First-principles data

SrCF [C2/m], -1.5% biaxial strain in the (001) plane
functional: HSE06 hybrid DFT
volume: 18 Å³/atom

InAlAsSb [Pmc21]
functional: r2SCAN meta-GGA
volume: 29 Å³/atom

hexagonal ZrAgSn [P-62m, hexagonal]
functional: HSE06 hybrid DFT
volume: 21 Å³/atom

tetragonal HfNi₂Si₂ [I4/mmm, tetragonal], uniaxial strain ε = -0.5% along [110]
functional: DFT (PBEsol)
volume: 13 Å³/atom

trigonal InGa₂Al₃As₆ [P3m1, trigonal], uniaxial strain ε = -1.6% along [11-20]
functional: r2SCAN meta-GGA
volume: 24 Å³/atom

tetragonal Zn₂GeSiN₄ [I-42m, tetragonal]
functional: PET-OMat-S (machine-learned potential)
volume: 11 Å³/atom

orthorhombic sodium antimonate (NaSbO₃) [Cmcm, orthorhombic], uniaxial strain ε = +1% along [010]
functional: DFT (PBEsol)
volume: 12 Å³/atom
measured: unstrained NaSbO3 (R-3): volume 12.92 Å³/atom (diffraction)

rhombohedral Cd₃HgSe₄ [R3m, rhombohedral]
functional: DFT-LDA
volume: 27 Å³/atom